HoP (Fm-3m)
functional: r2SCAN+rVV10
atomic volume: 22 Å^3/atom
experiment: volume = 22.19 Å³/atom (diffraction)

Ba$_{2}$Ga$_{7}$Sn (P4mm)
functional: r2SCAN+rVV10
atomic volume: 23 Å^3/atom

Ge$_{5}$As$_{2}$Te$_{8}$ (P$\bar{3}$m1), (0001) slab
functional: r2SCAN+D4
E$_{surf}$: 0.1 J/m^2

La$_{18}$Mn$_{8}$SiSb$_{36}$ (C2)
functional: r2SCAN
shear modulus of elasticity: 31 GPa
elastic modulus: 79 GPa

Ti$_{3}$NbAl$_{2}$C$_{2}$ (P3m1), (10$\bar{1}$1) slab
functional: LDA
E$_{surf}$: 2.6 J/m^2

OsIrAl$_{2}$ (Fm$\bar{3}$m), (311) slab
functional: r2SCAN
E$_{surf}$: 3.0 J/m^2

Fe3Co4Ge2 (P-3m1), (01-12) surface
functional: r2SCAN
E$_{surf}$: 2.4 J/m^2

CoTa2O6 (P42/mnm)
functional: r2SCAN+U
atomic volume: 11 Å^3/atom
experiment: volume = 11.43 Å³/atom (diffraction)

AgCuZnGeTe$_{4}$ (I$\bar{4}$)
functional: r2SCAN+rVV10
atomic volume: 28 Å^3/atom

1T'-TaTe$_{2}$ (C2/m), element: Li
functional: r2SCAN+D4
mean binding energy of lithium atoms in the host's interstices: 1.38 eV
mean lithium intercalation potential: 1.38 V
volume expansion upon Li insertion: 12.0 %
number of Li atoms inserted per formula unit: 0.67
energy above the convex hull of competing phases when fully loaded with lithium: 32 meV per atom

SrP$_{3}$ (C2/m), (110) slab
functional: r2SCAN
E$_{surf}$: 0.8 J/m^2

Ca$_{3}$Cu$_{2}$Zn$_{3}$ (Cmcm)
functional: r2SCAN
shear modulus of elasticity: 15 GPa
elastic modulus: 41 GPa

Mn₂YB₆ (Immm)
functional: r2SCAN
atomic volume: 9 Å^3/atom

Y3Al4 (Immm)
functional: r2SCAN
atomic volume: 23 Å^3/atom

SrMg$_{6}$In$_{2}$ (P4/mmm), (113) slab
functional: r2SCAN
WF: 3.6 eV

InGa2N3 (Cmc21)
functional: HSE06
atomic volume: 13 Å^3/atom

YMnCo$_{3}$B (P6/mmm)
functional: r2SCAN
shear modulus of elasticity: 45 GPa
elastic modulus: 121 GPa

Ca$_{8}$Pt$_{7}$TiF$_{48}$ (R$\bar{3}$)
functional: r2SCAN0
formation energy: -2.8 eV atom⁻¹

ZnAs2 (P21/c)
functional: HSE06
calculated E$_{gap}$: 0.9 eV
experiment: band gap = 1.05 eV (monoclinic, exciton optical spectroscopy)

KIr$_{2}$O$_{6}$ (P$\bar{3}$1m)
functional: r2SCAN
mass per unit volume: 6.25 g/cc
energy above the convex hull of competing phases: 27 meV per atom
cohesive energy of the solid: 4.56 eV atom⁻¹
density of states at the Fermi energy: 0.13 per eV per atom

Mg5SeS4 (R-3m)
functional: G₀W₀@r2SCAN (with r2SCAN's spin-orbit coupling added)
calculated minimum direct band gap (G0W0+SOC): 4.62 eV
calculated offset of the smallest direct gap above the band gap in G0W0 with SOC: 0.88 eV

NiV$_{11}$O$_{18}$ (P1)
functional: r2SCAN
remark: the magnetic order is undecided
magnetic moment per atom: 0.6 Bohr magnetons per atom

rock salt YbO
functional: HSE06
calculated lowest direct bandgap: 0.75 eV
experiment: YbO (Fm-3m): band gap = 0.25 eV (film, optical absorption)

TlMn$_{4}$S$_{8}$ (R$\bar{3}$m)
functional: r2SCAN
shear modulus of elasticity: 16 GPa
elastic modulus: 39 GPa

Ca$_{4}$ZrN$_{4}$ (P$\bar{1}$), vanadium-on-zirconium substitution
functional: a hydrogen-like model (on r2SCAN's band mass)
remark: a hydrogen-like estimate
HSE06 donor charge transition level below the conduction band minimum: 0.03 eV
HSE06 trap depth of the deepest defect level, relative to the nearest band edge: 0.03 eV

U$_{2}$Co$_{3}$Si (P6$_{3}$/mmc), nonmagnetic calculation
functional: r2SCAN
mass per unit volume: 13.62 g/cc
cohesive energy of the solid: 5.31 eV atom⁻¹
density of states at the Fermi energy: 1.552 per eV per atom

ordered ZnTe$_{0.5}$S$_{0.5}$ (I$\bar{4}$2d)
functional: derived from HSE06, and from the study of doping limits (r2SCAN, against HSE06's band edges)
Fermi energy range ΔE$_{F}$ between the two doping limits: 2.67 eV

U$_{2}$NiC$_{2}$ (I4/mmm), (110) slab
functional: the study of a molecule's splitting in DFT (r2SCAN, on a path from the gas that only a learned potential relaxed)
remark: on (110)
E$_{a}$(H$_{2}$(g) dissociative adsorption, r2SCAN): 0 eV

Na2Mo3Te3O16 (C2)
functional: r2SCAN
mass per unit volume: 4.78 g/cc
energy above the convex hull of competing phases: 8 meV per atom
cohesive energy of the solid: 4.72 eV atom⁻¹

LuAlO$_{3}$ perovskite
functional: a fit to the RPA's screening (on r2SCAN's bands)
range-separation parameter: 1.52 Å⁻¹

ordered Mg$_{0.75}$Hg$_{0.25}$Te (P$\bar{4}$3m), (210) slab
functional: r2SCAN+rVV10
E$_{surf}$: 0.5 J/m^2

Hf$_{3}$SiN$_{2}$ (P6$_{3}$/mmc), (10$\bar{1}$0) slab
functional: RPBE
remark: on (10−10), next to Hf and Si
RPBE energy of N$_{2}$ fragments coadsorbed on neighboring sites: -3.05 eV